crystal  space group  functional  result  measured
YB3O6  P-1  r²SCAN+rVV10  calculated minimum vertical gap between the valence and conduction bands 5.80 eV  -
H6MoO6Y6  R-3  HSE06  calculated minimum vertical gap between the valence and conduction bands 1.32 eV  -
Cl5Cs3Mg  I4/mcm  HSE06  calculated minimum vertical gap between the valence and conduction bands 5.99 eV  -
AgTaTeO6  P312  HSE06  calculated minimum vertical gap between the valence and conduction bands 3.05 eV; calculated fundamental gap including spin–orbit effects 2.46 eV; ρ 6.64 g cm⁻³; energy above the convex hull of competing phases 11 meV atom⁻¹  -
BaHfO6RbTa  Cmcm  HSE06  calculated minimum vertical gap between the valence and conduction bands 3.57 eV  -
KYTe2  R-3m  HSE06  calculated minimum vertical gap between the valence and conduction bands 3.03 eV; calculated fundamental gap including spin–orbit effects 1.66 eV  -
Ba2Cr2O13Ti4  C2/m  HSE06  calculated minimum vertical gap between the valence and conduction bands 3.74 eV; ρ 4.93 g cm⁻³; energy above the convex hull of competing phases 2 meV atom⁻¹  -
CaO4Zn3  Pmn2_1  HSE06  calculated minimum vertical gap between the valence and conduction bands 3.21 eV; ρ 4.75 g cm⁻³; energy above the convex hull of competing phases 35 meV atom⁻¹  -
Li4O5Te  P-1  HSE06  calculated minimum vertical gap between the valence and conduction bands 5.22 eV; ρ 4.28 g cm⁻³; energy above the convex hull of competing phases -34 meV atom⁻¹  -
Ga3AlAs4  I-42m  HSE06  calculated minimum vertical gap between the valence and conduction bands 1.70 eV; calculated fundamental gap including spin–orbit effects 1.59 eV  Ga0.75Al0.25As (alloy, F-43m): band gap 1.81 eV (film, 300 K, direct, reflectivity)
brizziite (sodium antimonate)  -  HSE06  calculated minimum vertical gap between the valence and conduction bands 4.93 eV; calculated fundamental gap including spin–orbit effects 4.75 eV  band gap 3.6 eV (ilmenite)
Y4As2S3  P-3m1  HSE06  calculated minimum vertical gap between the valence and conduction bands 2.12 eV; calculated fundamental gap including spin–orbit effects 1.19 eV  -
RbReF6  R-3  HSE06  calculated minimum vertical gap between the valence and conduction bands 1.97 eV; calculated fundamental gap including spin–orbit effects 1.93 eV  -
Ga2GeS  I-42d  HSE06  calculated minimum vertical gap between the valence and conduction bands 1.65 eV; calculated fundamental gap including spin–orbit effects 1.62 eV  -
Na4BaSrO4  P-3m1  HSE06  calculated minimum vertical gap between the valence and conduction bands 4.30 eV; calculated fundamental gap including spin–orbit effects 4.23 eV  -
AsHf2N2  C2/m  HSEsol  calculated minimum vertical gap between the valence and conduction bands 0.88 eV; calculated fundamental gap including spin–orbit effects 0.20 eV; ρ 8.91 g cm⁻³; energy above the convex hull of competing phases 70 meV atom⁻¹  -
CaSnO3  R-3  B3LYP  calculated minimum vertical gap between the valence and conduction bands 5.18 eV; calculated fundamental gap including spin–orbit effects 4.93 eV; ρ 5.02 g cm⁻³; energy above the convex hull of competing phases -14 meV atom⁻¹  band gap 4.4 eV (powder, optical absorption); CaSnO3 (perovskite type, Pnma): density 5.572 g/cm³ (X-ray cell volume)
Y3AlO6  Cmc21  HSE06  calculated minimum vertical gap between the valence and conduction bands 6.24 eV; calculated fundamental gap including spin–orbit effects 6.10 eV; ρ 4.98 g cm⁻³; energy above the convex hull of competing phases 18 meV atom⁻¹  -
defect chalcopyrite cadmium aluminum selenide  -  HSE06  calculated minimum vertical gap between the valence and conduction bands 3.09 eV  band gap 3.08 eV (13 K, optical energy gap)
O8S3  P1  HSEsol  calculated minimum vertical gap between the valence and conduction bands 4.69 eV; ρ 1.93 g cm⁻³; energy above the convex hull of competing phases 33 meV atom⁻¹  -
HfLi2N3Sc  P2/m  HSE06  calculated minimum vertical gap between the valence and conduction bands 1.96 eV; calculated fundamental gap including spin–orbit effects 1.92 eV  -
Cr3Fe2O12  P-1  r²SCAN+U+rVV10  calculated minimum vertical gap between the valence and conduction bands 1.99 eV  -
As2CdK6Se  R-3m  HSE06  calculated minimum vertical gap between the valence and conduction bands 1.51 eV  -
GeS  Pmc21  r²SCAN  calculated minimum vertical gap between the valence and conduction bands 1.36 eV  GeS (Pnma): smallest direct gap 1.7 eV (single crystal, 20 K, photoreflectance)